DFT results

Formula, Space group, Case, Theory, Remark, Highest zone-center phonon [cm-1], lab value
ScAl3O6, R3, "+3.6% uniaxial strain along [0001], other dimensions held", GGA-PBEsol, without LO-TO splitting, 674, -
VTiGe2, Cmmm, -, PET-OMAD-S (machine-learned potential), without LO-TO splitting, 313, -
AgInSb2, C2/m, -, PET-OMAD-S (machine-learned potential), without LO-TO splitting, 134, -
L12 TiPt₃, -, ε_biax = -1.2% in the (001) plane, AM05, doubtful: the differences between the cells may be largely numerical noise or rounding; without LO-TO splitting, 194, -
CsCl-type ScRu, -, under uniaxial strain of -1.5% in the [110] direction, GGA-PBE, without LO-TO splitting, 214, -
CsCl-type cesium auride, Pm-3m, under uniaxial strain of +1.2% in the [001] direction, PBE+D4, without LO-TO splitting, 56, -
Ba2ZrSnO6, P4/mmm, -, MACE-MPA-0+D3(BJ) (machine-learned potential), without LO-TO splitting, 685, -
MgZn, Pm-3m, -, DFT-LDA, without LO-TO splitting, 241, -
Ti₂WCN₂, P3m1, -, PET-OMAD-S (machine-learned potential), without LO-TO splitting, 683, -
magnesium orthostannate (Mg₂SnO₄), Pbam, -, GGA-PBE, without LO-TO splitting, 661, -
CdAl₂, P-3m1, -, PET-OMat-S (machine-learned potential), without LO-TO splitting, 228, -
GeSe, -, sheet, GGA-PBEsol, without LO-TO splitting, 285, -
rock salt indium nitride, Fm-3m, -, GGA-PBE, without LO-TO splitting, 242, "InN (F-43m): highest zone-centre phonon = 457 cm⁻¹ (film, Raman scattering)"
germania (GeO₂), I4₁/amd, -, GGA-PBE, without LO-TO splitting, 769, "GeO2 (rutile-type, P42/mnm): highest zone-centre phonon = 873 cm⁻¹ (300 K, micro-Raman spectroscopy)"
Nb₂F, Fmmm, -, PET-MAD-S 1.6 (machine-learned potential), without LO-TO splitting, 494, -
ordered Si₀.₅Ge₀.₅, P3m1, -, DFT-LDA, without LO-TO splitting, 480, "Si0.5Ge0.5 (diamond-type random alloy, Fd-3m): highest zone-centre phonon = 490 cm⁻¹ (film, 300 K, Raman scattering)"